{"formula": "Sn3CdSe2Te2", "sg": "#160", "xc": "SCAN", "volume [Å³/atom]": 28.8}
{"formula": "Al2InNSb2", "sg": "#8", "xc": "r2SCAN+D4", "calculated bandgap energy [eV]": 0.00}
{"formula": "Co4Ba4SiGe3", "sg": "#107", "case": "biaxially strained by +1% in the (001) plane", "xc": "N12", "N(E) within ~0.4 eV of EF [states/eV per atom]": 0.838, "ΔE vs. the undeformed cell [meV/atom]": 1.543, "⟨σ∥⟩ (tension positive) [GPa]": 0.862}
{"formula": "ZrScNO2", "sg": "#74", "xc": "HSE", "calculated direct band gap [eV]": 1.293, "median optical transition energy [eV]": 7.136}
{"formula": "Pd6In2BiSb", "sg": "P-6m2", "case": "on the lattice of Ni6In2BiSb", "xc": "r²SCAN", "average nearest-neighbor distance [Å]": 2.497, "mean Pd-site bond distance (CN = 11) [Å]": 2.695}
{"formula": "dinickel germanide (Ni2Ge)", "sg": "#189", "xc": "PET-OMat-S (machine-learned potential)", "energy difference ΔE with respect to the Pnma phase [meV/atom]": 0.61}
{"formula": "Ga2TeSe", "sg": "P-6m2", "xc": "HSE06+D3", "calculated bandgap energy [eV]": 1.24, "experiment": "GaTe0.5Se0.5 (alloy, monoclinic, C2/m): band gap = 1.8 eV (nanostructure, photoluminescence)"}
{"formula": "CBrN", "sg": "#44", "xc": "rVV10", "average electron effective mass [mₑ]": 0.70}